DFT results

Crystal	Symmetry	Case	Theory	Remark	Result	measured
CsRbKNaS2	Pmm2	-	MACE-MPA-0+D3(BJ) (machine-learned potential)	-	excess enthalpy over a mechanical mixture of P4mm CsRbNa₂S₂ and P4mm CsRbK₂S₂ 25.67 meV atom⁻¹	-
orthorhombic Hf₃Ru₆In₂Ga	Immm	-	optB88-vdW	doubtful: it includes the strain energy of another functional's geometry	formation energy per atom -0.45 eV/atom	-
monoclinic PbCd₂Te₃	Cc	-	r2SCAN	-	electron effective mass m* 0.39 m_e	-
rhombohedral MnMo₃S₈	R-3m	-	PBEsol+DMFT	-	theoretical electronic band gap 0.00 eV	-
InGa3Te3S	P3m1	+1% biaxial strain in the (0001) plane	r²SCAN+D3(BJ)	-	average volume per atom 29.9 Å³/atom	-
RhZn2Al	I-4m2	-	PBEsol	-	bulk modulus B0 154 GPa	-
trigonal ZrSn₃S₇Se	P3m1	+3.38% shear, axes [11-20] and [1-100]	PET-MAD-S 1.6+D3(BJ) (machine-learned potential)	without LO-TO splitting	highest phonon wavenumber at q = 0 (without LO–TO splitting) 364 cm-1	-
rhombohedral potassium metaniobate	R3m	-	PET-OMat-S (machine-learned potential)	-	average volume per atom 13.7 Å³/atom	KNbO3 (P4mm): volume = 12.98 Å³/atom (diffraction)
tetragonal CaPd₃Ge	P4mm	-	PBEsol	-	near-Fermi-level density of states (DOS, window half-width ≈ 0.2 eV) 0.256 states/eV per atom; Hill-averaged shear modulus GH 41.12 GPa; E_Hill 109.8 GPa; c11 151.2 GPa; c12 70.18 GPa; c13 96.88 GPa	-
BeAg2TiS4	I-42m	-	LDA	-	electron effective mass m* 2.33 m_e	-
hexagonal titanium(II) selenide	P-6m2	-	CHGNet 0.3.0 (machine-learned potential)	-	lowest optical phonon frequency at Γ (imaginary shown as negative) 182.4 cm-1	-
rhombohedral HgCd₂S₂Se	R3m	-	HSE06	-	theoretical electronic band gap 0.93 eV	-
H4SnNBr3	R3	-	MACE-MPA-0 (machine-learned potential)	-	Hill-averaged shear modulus GH 3.72 GPa; E_Hill 10.00 GPa; c11 21.43 GPa; c12 12.93 GPa; c13 7.26 GPa; c33 9.79 GPa	-
orthorhombic zinc metavanadate	Amm2	at 8 GPa	r2SCAN	-	volume change -9.716 %	-
monoclinic Mg₃Sn₂ZnO₆	Pm	-	HSE06	doubtful	electron effective mass m* 0.50 m_e	-
rhombohedral SnHfO₃	R3m	-	BLYP	without LO-TO splitting	highest phonon wavenumber at q = 0 (without LO–TO splitting) 551 cm-1	-